DFT results

NiFeB2 (No. 11); PET-OMat-S (machine-learned potential); V/N: 7.9 Å^3/atom
La2CuO4 (lanthanum cuprate) (No. 69); DFT-PBEsol; V/N: 14.0 Å^3/atom; vs observed: volume 13.65 Å³/atom (diffraction)
In2Si2O7 (indium disilicate) (No. 12); SevenNet-l3i5 (machine-learned potential); V/N: 12.4 Å^3/atom; vs observed: volume 11.89 Å³/atom (300 K, diffraction)
rutile VO2 (P42/mnm); PET-OMat-S (machine-learned potential) (remark: doubtful: it relaxed to a cell whose proportions differ from the given one's by over 8%); V/N: 10.3 Å^3/atom; vs observed: volume 9.77 Å³/atom (diffraction)
HfO2 (hafnium oxide) (No. 137); DFT (LDA); V/N: 10.6 Å^3/atom; vs observed: HfO2 (P21/c): volume 11.53 Å³/atom (diffraction)
PbSiGe2 (No. 115); MACE-MPA-0 (machine-learned potential); V/N: 26.2 Å^3/atom
BiSbTe3 (No. 12); MACE-MPA-0+D3(BJ) (machine-learned potential); V/N: 32.8 Å^3/atom
NbTiO4 (No. 65); SevenNet-l3i5 (machine-learned potential); V/N: 11.5 Å^3/atom
Ga2Li2SiGe (No. 115); DFT-r2SCAN; V/N: 17.2 Å^3/atom
Sn2MoS6 (No. 148); rev-vdW-DF2; V/N: 21.6 Å^3/atom
WCr2Si6 (C222); DFT-PBEsol; V/N: 12.3 Å^3/atom
PbTbMg (No. 216); DFT-PBEsol; V/N: 27.9 Å^3/atom